Calculated properties

Formula  Symmetry  System  measured  Functional  Remark  Result
AgSO4  P-1  -1.5% biaxial strain in the (010) plane  -  HSE  doubtful  calculated energy band gap 1.16 eV
scheelite-type yttrium vanadate  No. 88  -  a = 5.04, c = 11.24 Å (powder, X-ray diffraction); YVO4 (zircon, I41/amd): density = 4.25 g/cm³ (calculated from X-ray cell)  r²SCAN  -  crystallographic density Dx 4.781 g/cc; mean NN distance 1.827 Å; lattice constant a 5.028 Å; c 11.20 Å; shortest V nearest-neighbor distance 1.722 Å
CaGe4O9  C2  +0.5% biaxial strain in the (010) plane  -  MACE-MPA-0 (machine-learned potential)  -  volume 12.7 Å³ per atom
monoclinic Cu2CdSiS4  No. 7  on the lattice of Cu2ZnSiS4  unstrained Cu2CdSiS4 (Pmn21): optical gap = 2.52 eV (at an unstated temperature, by diffuse reflectance spectroscopy)  HSE  -  calculated direct gap Eg,dir 2.803 eV
orthorhombic Rh2CuSi  No. 71  -  -  GGA-PBEsol  -  average DOS within approximately ±0.4 eV of the Fermi level 0.465 states/eV per atom
PdTeSe  P3m1  -  -  GGA-PBEsol  -  phonon resistivity ρph perpendicular to c at room temperature 18.27 μΩ cm; phonon-limited resistivity along the c axis at room temperature 23.79 μΩ cm; e-ph coupling constant 0.488; conduction-electron mean free path at room temperature 7.199 nm
orthorhombic In4NSb3  No. 25  -  -  optB88-vdW  -  volume 30.5 Å³ per atom
InGaGe2O7  Imma  -  -  MACE-MPA-0 (machine-learned potential)  doubtful: the cell and its end members may not have kept one structure  alloy formation enthalpy from the Fd-3m parent compounds In2Ge2O7 and Ga2Ge2O7 -3.588 meV/atom
tetragonal MgY2Sc  No. 123  -  -  r²SCAN  -  lattice constant a 3.691 Å; c 8.385 Å; crystallographic density Dx 3.592 g/cc; mean NN distance 3.344 Å
tetragonal ordered AlAs0.5Sb0.5  No. 115  -  -  PET-OMAD-S (machine-learned potential)  -  volume 25.9 Å³ per atom
hexagonal TlGaSSe  No. 186  +1.2% biaxial strain in the (0001) plane  -  HSE06+D3(BJ)  -  calculated energy band gap 0.77 eV
Ga3AlSbAs3  Pm  -  -  GGA-PBEsol  -  E_form -0.27 eV atom⁻¹
monoclinic SiSSe  No. 12  -  -  HSE06+D3  -  frequency of the lowest Γ-point optical mode (negative values denote imaginary frequencies) 48.41 cm^-1
CsCl-type RhIn  -  -1% biaxial strain in the (001) plane  -  BEEF-vdW  -  average DOS within approximately ±0.2 eV of the Fermi level 0.506 states/eV per atom; mean carrier speed at the Fermi energy 4.662 10⁵ m/s; strain energy Es -1.774 meV/atom; mean in-plane stress σ∥ (positive = tensile) 0.797 GPa
monoclinic TlHgFCl2  No. 11  -  -  rVV10  without LO-TO splitting  highest-frequency Γ mode without LO–TO splitting 288 cm^-1
tetragonal Na2HgO2  No. 139  -1.5% uniaxial strain along [100]  -  GW (G0W0 from PBE)  -  calculated energy band gap 3.35 eV